Simulation summary

CdCu2 (space group I4/mmm) by r2SCAN+rVV10 => volume 14.2 Å³ per atom
Na2TaNbO6 (space group Pmm2) by SevenNet-l3i5 (machine-learned potential) => volume 12.9 Å³ per atom
GaAlNAs (space group P3m1) by DFT-LDA => volume 16.2 Å³ per atom
fcc iridium (space group Fm-3m), at 3 GPa by DFT (PBE) => volume 14.4 Å³ per atom; vs expt.: Ir (Fm-3m) at ambient pressure: volume = 14.15 Å³/atom (diffraction)
HgZnAl6 (space group P4/mmm), -1.2% biaxial strain in the (110) plane by PET-OMat-S (machine-learned potential) => volume 17.4 Å³ per atom
Ga4P3N (space group P-43m) by DFT (PBEsol) => volume 17.6 Å³ per atom
2H-WSSe (space group P63mc) by DFT-LDA => volume 18.3 Å³ per atom
GeRuSe4 (space group Cmmm), at 2 GPa by PET-OMAD-S (machine-learned potential) => volume 21.1 Å³ per atom